Task: estimate the DD-r2SCANH result for Ag3LiSe4Ti in P-43m.
Answer: computed smallest direct gap 2.822 eV

Q: What does M06-HF give for Br2NbTe2 in P-1?
A: The computed smallest direct gap is 6.008 eV.

Q: What does HISS+SOC give for Ag2Ba2H2SeTe in P4mm?
A: The computed smallest direct gap is 2.503 eV, the hole mass (harmonic mean over directions) is 0.611 m_e, the shear modulus (Hill average) is 21.37 GPa, the Young's modulus (Hill average) is 54.19 GPa, the elastic constant C11 is 85.36 GPa and the elastic constant C12 is 19.38 GPa.

Q: What does LDA give for MgZrN2 in R-3m?
A: The computed smallest direct gap is 1.999 eV.

Task: estimate the MN12-SX result for Ag6P2O6SeS in R3.
Answer: computed smallest direct gap 2.123 eV

Q: What does LMBJ give for HfSe2 in R-3m (at 1 GPa)?
A: The computed smallest direct gap is 2.056 eV.
In experiments on HfSe2 (1T, P-3m1) at ambient pressure, the smallest direct gap is 2.02 eV (reflectivity).

Task: estimate the SCAN+rVV10 result for Ni2In-type CaH2 in P63/mmc (started as P63/mmc).
Answer: computed smallest direct gap 2.792 eV

Q: What does WC give for GeS2 in Fdd2?
A: The computed smallest direct gap is 2.398 eV.

Task: estimate the HSE06 result for CdTe2Zn in P3m1.
Answer: computed smallest direct gap 1.658 eV

Task: estimate the HSE06 result for CaCd2K2Te4 in C2/m.
Answer: computed smallest direct gap 2.094 eV and hole mass (harmonic mean over directions) 0.561 m_e

Q: What does WC give for LiNbOsSi in F-43m (remark: doubtful: the gap is so narrow that the bands may be crossed or inverted)?
A: The computed smallest direct gap is 1.364 eV.

Q: What does r²SCAN give for AlGa2O7P in Cm?
A: The computed smallest direct gap is 4.843 eV.